Simulation summary

Hg₂InAlI₄ (P1), (001) in-plane biaxial strain of +2.25% | DFT-HSE06 (remark: without LO-TO splitting) | top optical phonon 338 cm⁻¹
MgYIr₄ (F4̄3m) | DFT-PBEsol | bulk modulus 216 GPa
CoAu₅ (Cmmm) | DFT-PBEsol (remark: not the ground state) | density of states within about 0.2 eV of the Fermi level 0.910 states/eV per atom | spin polarisation near the Fermi level -68.28 % | largest spin moment on one atom 1.803 μB
LiGaSbH (P3m1) | TASK | mean electron mass 0.29 electron masses
tungsten oxytribromide (WOBr₃) (C2/m), uniaxially strained by -1% along [100] | rVV10 (remark: without LO-TO splitting) | top optical phonon 537 cm⁻¹
LiSrP (P-6m2), -1.2% biaxial strain in the (11-20) plane | DFT (LDA) (remark: without LO-TO splitting) | top optical phonon 462 cm⁻¹
Ga₂AlP₂As (I4̄m2) | DFT-PBEsol | hole mass (harmonic mean over directions) 0.217 m_e | shear modulus (Hill average) 47.21 GPa | Young's modulus (Hill average) 118.5 GPa | elastic constant C11 153.6 GPa | elastic constant C12 30.36 GPa
Si3Ge2Sn (Imm2) | revTPSS (remark: doubtful: the gap is so narrow that the bands may be inverted) | hole mass (harmonic mean over directions) 0.135 m_e
CaAgP (P63/mmc) | DFT-HSE06 | volume 21 Å³ per atom [measured: CaAgP (P-62m): volume = 19.93 Å³/atom (diffraction)]
AlGa₂PSb₂ (I4̄m2) | SevenNet-l3i5 (machine-learned potential) | bulk modulus 58 GPa
Ba₂Sr₂P₂O (I4/mmm), (001) in-plane biaxial strain of +2% | GW (G₀W₀@r²SCAN) | computed band gap 1.6 eV
Ca3N2 (P-3m1) | DFT-HSE06 | computed smallest direct gap 2.928 eV [measured: Ca3N2 (α, anti-bixbyite, Ia-3): band gap = 1.55 eV]